DFT results

magnesium metastannate (R-3, No. 148) (R-3 chemical order, 38% hetero-pairs) was studied in PBEsol, where its volume equals 11 Å³ per atom.

Within PBE, Sc2TaNbRu4Si4 (Pm, No. 6) is found to have a volume of 15 Å³ per atom.

Within GFN1-xTB (tight binding), ordered Ge0.75Si0.25 (P63mc, No. 186) is found to have a volume of 24 Å³ per atom.

Within GFN1-xTB (tight binding), GeSi2N4 (P21/m, No. 11) ((001)-plane biaxial strain: -2%) is found to have a volume of 12 Å³ per atom.

In2AlP3 (P-3m1, No. 164) (P-3m1 chemical order, 33% hetero-pairs) was studied in PBE, where its volume equals 20 Å³ per atom.

W2NbCN2 (P3m1, No. 156) was studied in PBE, where its volume equals 11 Å³ per atom.

Experimentally, Zn (P63/mmc) has a volume of 15.21 Å³/atom (diffraction). Within PET-OMat-S (machine-learned potential), hexagonal close-packed zinc metal is found to have a volume of 15 Å³ per atom.

Within PBEsol, RuCoNiGe6 (Imm2, No. 44) is found to have a volume of 15 Å³ per atom.

Within PBEsol, Cr3NiAs4 (P-3m1, No. 164) is found to have a volume of 15 Å³ per atom.

In experiments on ZrCl4 (P2/c), the volume is 27.82 Å³/atom (diffraction). zirconium(IV) chloride (P2/c, No. 13) was studied in LDA, where its volume equals 25 Å³ per atom.

In experiments on YAs (Fm-3m), the volume is 24.21 Å³/atom (diffraction). rock-salt YAs (Fm-3m) was studied in PBE, where its volume equals 25 Å³ per atom.

GeSiCSn (P3m1, No. 156) (+3.6% uniaxial deformation along [0001]) was studied in PBEsol, where its volume equals 19 Å³ per atom.

InGa5N6 (Cm) (-1.5% biaxial strain in the (001) plane) was studied in PBEsol, where its volume equals 12 Å³ per atom.

GaAlSeS (P3m1) (+2.4% biaxial strain in the (0001) plane) was studied in MACE-MPA-0+D3(BJ) (machine-learned potential), where its volume equals 24 Å³ per atom.

Experimentally, CuInO2 (R-3m) has a volume of 13.60 Å³/atom (diffraction). Within r2SCAN, 2H-copper indium oxide is found to have a volume of 14 Å³ per atom.

Within PBEsol, Pb6ZnSe7 (R-3m) is found to have a volume of 27 Å³ per atom.

Within EAM (force field), Pt3NiAl4 (R3, No. 146) ((0001)-plane biaxial strain: -2.4%) is found to have a volume of 15 Å³ per atom.

Within PBEsol, Pb2SnTiO6 (P4/mmm, No. 123) is found to have a volume of 13 Å³ per atom.

CdHgZn2S4 (P3m1) (+3% biaxial strain in the (0001) plane) was studied in Stillinger-Weber (force field), where its volume equals 23 Å³ per atom.

As measured, unstrained VAsO5 (P21/c) has a volume of 11.92 Å³/atom (298 K, diffraction). vanadium(V) oxide arsenate (P-1, No. 2) ((001)-plane biaxial strain: +2%) was studied in MACE-MPA-0+D3(BJ) (machine-learned potential), where its volume equals 16 Å³ per atom.

Within PBE, ordered Sc0.5Al0.5N (C2/m, No. 12) ((010)-plane biaxial strain: -1.6%) is found to have a volume of 10 Å³ per atom.

Within PBEsol, Al3NAs2 (P3m1, No. 156) is found to have a volume of 18 Å³ per atom.

MgSn5O6 (Cm, No. 8) was studied in PBE, where its volume equals 19 Å³ per atom.

Bi2TiAlO6 (I4/m, No. 87) (at 12 GPa) was studied in PET-OMAD-S (machine-learned potential), where its volume equals 11 Å³ per atom.